compound, space group, case, method, remark, result, experimental value
ordered AlP₀.₈Sb₀.₂, I4̄, -, PET-OMat-S (machine-learned potential), -, formation energy -0.51 eV per atom, -
SrAl₂Te₄, I422, -1.5% isotropic strain within the (001) plane, r2SCAN meta-GGA, -, "energy relative to the unstrained cell 2.494 meV/atom; mean in-plane stress, positive in tension -0.813 GPa", -
SnPb3Se3Te, R3m, -, DFT-LDA, -, lowest optical phonon at the zone centre (negative if imaginary) 33.53 cm⁻¹, -
ordered Cd₀.₅Zn₀.₅Te, P4̄m2, -, vdW-DF-C09, -, energy relative to the R3m structure -5.85 meV/atom, -
2H-ScCuO₂, -, applied [0001]–[112̄0] shear of +1.12%, sX-LDA, -, theoretical band gap 4.16 eV, unstrained ScCuO2 (phase not stated): optical gap = 3.3 eV
ordered Mg₀.₅Zn₀.₅O, P3̄m1, at a pressure of 5 GPa, TPSS, -, theoretical smallest direct gap 2.124 eV, "Mg0.5Zn0.5O (alloy, P63mc): band gap = 4.5 eV (film)"
CaCo2O6, P-31m, +1.5% uniaxial strain along [11-20], r2SCAN meta-GGA, "doubtful: the cells may differ in a second way, such as a distortion that only some of them made, so their differences needn't come from the stated change", mean distance to the nearest neighbour 1.869 Å; shortest distance from Co to its first shell of neighbours 1.805 Å; longest distance from Co to its first shell of neighbours 1.841 Å, -
Sr₃Zn₂P₄, C2/m, -, DFT (PBEsol), without LO-TO splitting, highest zone-center phonon frequency 417 cm⁻¹, -
CsAlTe₂, C2, -, DFT (PBEsol), -, density 3.771 g/cm³; mean distance to the nearest neighbour 2.903 Å; lattice constant a 13.70 Å; lattice constant b 8.049 Å; lattice constant c 6.677 Å; β of the conventional cell 96.87 °, -
VMnIrNi, Pmmm, -2% [100] uniaxial strain, MACE-MPA-0 (machine-learned potential), -, volume 12.6 Å³ per atom, -
ordered AuInTe₀.₅Se₁.₅, C2, -, MACE-MPA-0 (machine-learned potential), -, volume 29.8 Å³ per atom, -
ZnAl2HfN4, I-42m, -, BLYP+U, -, hole mass (harmonic mean over directions) 2.034 m_e, -
MgPtCuIn, F-43m, -, DFT-LDA, -, volume 15.6 Å³ per atom, -
MgZnC4N4S4, I-4, -, DFT (PBEsol), -, lowest optical phonon at the zone centre (negative if imaginary) 54.59 cm⁻¹; mean electronic relative permittivity 2.852; long-wavelength refractive index (mean over directions) 1.689; birefringence (extraordinary less ordinary index) -0.072, -
CsMgH₂F, P4/mmm, -, r2SCAN+D3(BJ)-ATM, -, hole mass (harmonic mean over directions) 0.655 m_e, -
ZrNbSn, I4/mmm, +3% isotropic strain within the (110) plane, DFT (PBEsol), -, "density of states within about 0.2 eV of the Fermi level 0.600 states/eV per atom; energy relative to the unstrained cell 35.61 meV/atom; mean in-plane stress, positive in tension 8.546 GPa", -